First-principles data

TiCuAl [Imma]
functional: EAM (force field)
volume: 15.2 Å³ per atom

Al2SiS [I-42d, No. 122]
functional: DFT (PBEsol)
mean electronic relative permittivity: 10.29
long-wavelength refractive index (mean over directions): 3.208

CoFeTa4 [I422, No. 97], [110]–[001] shear strain: +3%
functional: SevenNet-0 (machine-learned potential)
energy relative to the unstrained cell: 1.966 meV/atom
shear stress: 1.352 GPa

Ag2SrS2 [I4_1/amd, No. 141]
functional: LAK
theoretical smallest direct gap: 2.733 eV

Zn2HfO4 [C2/m]
functional: PBEsol+U
theoretical smallest direct gap: 2.887 eV

CsLiS [R-3m]
functional: PET-OMAD-S (machine-learned potential)
bulk modulus: 16 GPa

SnSiO4 [Cmmm, No. 65]
functional: PET-OMat-S (machine-learned potential)
mean lattice thermal conductivity at 300 K: 23.52 W/(m K)
mean lattice thermal conductivity at 300 K with a single isotope of each element: 24.38 W/(m K)

TaAg3SSe3 [R3m, No. 160]
functional: DFT (PBEsol)
static dielectric constant: 5.9

CsNCO [R3m, No. 160]
functional: PBE0
theoretical band gap: 6.23 eV

AgCuTl2S4 [I-42m]
functional: DFT (PBEsol)
elastic constant C44: 26.41 GPa
Poisson's ratio (Hill average): 0.368
longitudinal speed of sound in a polycrystal: 3.690 km/s
transverse speed of sound in a polycrystal: 1.685 km/s
elastic Debye temperature: 198.0 K

ZrHfSr2P4 [P2/m, No. 10]
functional: MACE-MPA-0 (machine-learned potential)
formation energy: -1.22 eV per atom

CuPd7 [Fm-3m, No. 225]
functional: GFN1-xTB (tight binding)
longitudinal speed of sound in a polycrystal: 3.932 km/s
transverse speed of sound in a polycrystal: 1.430 km/s
elastic Debye temperature: 194.0 K

GeSn5C2 [R3m, No. 160]
functional: r2SCAN meta-GGA
density of states within about 0.2 eV of the Fermi level: 0.272 states/eV per atom

C15 Co2Ti, (110) biaxial strain, ε_∥ = +3%, ε_⊥ = 0
functional: r2SCAN meta-GGA
density of states within about 0.2 eV of the Fermi level: 1.450 states/eV per atom
energy relative to the unstrained cell: 33.30 meV/atom
mean in-plane stress, positive in tension: 13.76 GPa

xenotime-type lutetium orthophosphate, +1.5% [001] uniaxial strain
functional: r2SCAN meta-GGA
lowest optical phonon at the zone centre (negative if imaginary): 123.9 cm⁻¹
mean lattice thermal conductivity at 300 K: 13.13 W/(m K)
lattice thermal conductivity across the c axis at 300 K: 12.41 W/(m K)
lattice thermal conductivity along the c axis at 300 K: 14.57 W/(m K)
mean lattice thermal conductivity at 300 K with a single isotope of each element: 13.15 W/(m K)
measured: unstrained LuPO4 (I41/amd): thermal conductivity 11.97 W/(m K) (polycrystal, 98% dense, 293 K, from thermal diffusivity and specific heat)

RbLiZnSe2 [I-4m2]
functional: PBEsol+D3
formation energy: -1.11 eV per atom

Cu2SiS3 [Cmc2_1, No. 36], -2% biaxial strain parallel to (001)
functional: PBEsol+D3(BJ)
theoretical smallest direct gap: 1.399 eV
measured: unstrained Cu2SiS3 (Cc): band gap 2.56 eV (powder)

Zr4AlSiN2 [P-6m2]
functional: DFT (PBEsol)
phonon-limited resistivity at 300 K: 31.2 μΩ cm

Ta2Zr2MoP5 [P-6m2]
functional: DFT (PBEsol)
volume: 16.2 Å³ per atom

B2NP [Pmc2_1, No. 26], +2.4% biaxial strain parallel to (001)
functional: DFT (PBEsol)
volume: 9.0 Å³ per atom

PdBaSi3 [I4mm, No. 107]
functional: HISS+SOC
volume: 19.5 Å³ per atom

Ga4NP2Sb [P-4m2, No. 115]
functional: DFT (PBEsol)
remark: without LO-TO splitting
highest zone-center phonon: 426 cm⁻¹

Fe4V [I4/mmm, No. 139]
functional: DFT (PBEsol)
remark: doubtful
lowest optical phonon at the zone centre (negative if imaginary): 159.0 cm⁻¹

Ta2MoLi [P4/mmm]
functional: HSEsol
theoretical band gap: 0.00 eV